{"compound": "TiWMoReS8", "space_group": "Pmm2", "method": "GFN1-xTB (tight binding)", "remark": "doubtful: it relaxed to a cell whose proportions differ from the given one's by over 8%", "mean atomic volume [A^3/atom]": 16.7}
{"compound": "HfSnS2Se2", "space_group": "Pm", "method": "MACE-MPA-0+D3(BJ) (machine-learned potential)", "heat of formation [eV per atom]": -0.97}
{"compound": "Li2Si", "space_group": "R-3m", "system": "neutral silicon on the lithium site (11-fold site), Si-rich case, periodic cell with 24 atoms", "method": "PBE", "formation energy E_f [eV]": 0.83}
{"compound": "CdBe3SSe3", "space_group": "R3m", "system": "I substituting for S, 1 in 4", "method": "rev-vdW-DF2", "remark": "doubtful", "total magnetic moment per cell [μ_B]": 0.221, "largest local spin magnetic moment μ_spin [μ_B]": 0.007}
{"compound": "lutetium mononitride", "space_group": "I4/mmm", "system": "hafnium substituting for lutetium, biaxial ε_∥ = -0.8% on (001), 25% Hf", "method": "PBEsol", "remark": "doubtful", "electronic density of states near the Fermi level (within about 0.4 eV) [states/eV per atom]": 0.138}
{"compound": "InGaSSe", "space_group": "P3m1", "system": "Sb substituting for S (next to 3 Ga), 25% Sb", "method": "LDA", "calculated energy separation between the highest filled and lowest empty states [eV]": 0.000}
{"compound": "ordered In0.5Al0.5As", "space_group": "R3m", "system": "tin substituting for aluminum (site 2 of 2), 1-in-8 replacement", "method": "PBEsol", "unit-cell parameter a [Å]": 4.198, "average distance from the impurity site to the 4 nearest atoms [Å]": 2.684, "ΔV/V (per-atom volumes) [%]": 2.115}
{"compound": "silver perrhenate", "space_group": "I4_1/a", "method": "PBEsol", "mean atomic volume [A^3/atom]": 13.5, "experiment": "volume 14.18 Å³/atom (297 K, diffraction)"}
{"compound": "Ge3Si2C", "space_group": "Imm2", "system": "neutral C vacancy, 30-atom cell", "method": "PBEsol", "mean radial displacement of the defect's first coordination shell (positive outward) [Å]": -0.031, "maximum host-atom displacement [Å]": 0.352}
{"compound": "Mg2WMoO8", "space_group": "C2", "method": "PBE", "crystal density [g/cm3]": 4.768, "average nearest-neighbor distance [Å]": 1.859, "unit-cell parameter a [Å]": 6.314, "cell parameter along the b axis [Å]": 13.39, "lattice constant c [Å]": 4.883, "lattice angle β of the conventional cell [°]": 129.6}
{"compound": "titanium monoselenide", "space_group": "Pnma", "system": "neutral titanium on the selenium site, 32-atom supercell", "method": "GFN1-xTB (tight binding)", "electronic density of states near the Fermi level (within about 0.4 eV) [states/eV per atom]": 3.057}
{"compound": "(110)-oriented thortveitite-type cadmium pyroarsenate surface", "system": "t_film = 11.1 Å", "method": "HSE06@PBE", "calculated band gap [eV]": 3.47}